1. Mn-Fe compound Mn5Fe in Cm, (100) biaxial strain, ε_∥ = +1.6%, ε_⊥ = 0: HSEsol calculated electronic band gap 0.0 eV
2. potassium rhodium fluoride KRhF6 in R-3: HSE06 (remark: doubtful: the cells may differ in a second way, such as a distortion that only some of them made, so their differences needn't come from the stated change) calculated electronic band gap 1.9 eV
3. Cd3SnSe2Te2 in R3m, at the lattice parameters of Pb3SnSe2Te2: r2SCAN (remark: doubtful: the gap is so narrow that the bands may be crossed or inverted) calculated electronic band gap 0.1 eV
4. niobium tungsten chromium nitride Nb4WCr3N4 in Amm2, +1% uniaxial strain parallel to [100]: mBEEF calculated electronic band gap 0.0 eV
5. Sc2CF2 in R-3m: r²SCANh calculated electronic band gap 1.8 eV
6. yttrium copper silver selenide Y2CuAgSe4 in Pm, (001) in-plane biaxial strain of -2.4%: r2SCAN calculated electronic band gap 1.6 eV
7. lithium scandium osmium oxide LiSc2OsO6 in P21/c: HSE06 calculated electronic band gap 1.9 eV
8. strontium silicide SrSi6 in P4/mmm: AM05 calculated electronic band gap 0.0 eV
9. Cd4In2AsPN8 in Pm: HSE06 calculated electronic band gap 1.3 eV
10. Nb-Ir-Al compound Nb2IrAl5 in C2/m: HSE03 calculated electronic band gap 0.0 eV
11. Y-Ir-Au compound Y4Ir3Au in P4/mmm: TM calculated electronic band gap 0.0 eV
12. Ba2HgSe2F2 in P-4m2: HSE12 calculated electronic band gap 2.5 eV
13. B3NAs2 in P3m1: HSE06 (remark: doubtful) calculated electronic band gap 0.3 eV
14. HfTiNi in Pnma: HSE12s calculated electronic band gap 0.0 eV
15. zirconium palladium selenide Zr6PdSe2 in P-62m, P = 15 GPa: HSE06 calculated electronic band gap 0.0 eV
16. SrCu2O3 in Cmmm, -3% uniaxial strain along [001]: r2SCAN calculated electronic band gap 0.0 eV
17. C2HgN2O2 in Cmce, P = 4.5 GPa: HSE06+D3 calculated electronic band gap 4.9 eV [experiment: C2HgN2O2 (Cmce) at ambient pressure: optical gap 4.4 eV (optical measurement)]
18. Hf2RuPdP2 in Ama2: r²SCANh calculated electronic band gap 1.5 eV
19. lanthanum lutetium phosphide LaLuP2 in Imma: HSE06 calculated electronic band gap 0.0 eV
20. strontium calcium lead telluride SrCaPb2Te4 in P2/m: evGW0@r²SCAN calculated electronic band gap 2.2 eV
21. C6Al2Cl10N2S4 in P-1: r²SCAN+D4 calculated electronic band gap 0.9 eV
22. CaCoS2O8 in C2/m, +0.5% uniaxial strain parallel to [100]: GW (G0W0@HSE06) calculated electronic band gap 7.7 eV
23. delafossite PtCoO2, +1.5% uniaxial strain parallel to [0001]: AM05 calculated electronic band gap 0.0 eV [experiment: unstrained PtCoO2 (delafossite 3R, R-3m): band gap 0 eV (metallic, no gap)]
24. Hf3Cr2C4N in R3m: rMS-RPBEl calculated electronic band gap 0.0 eV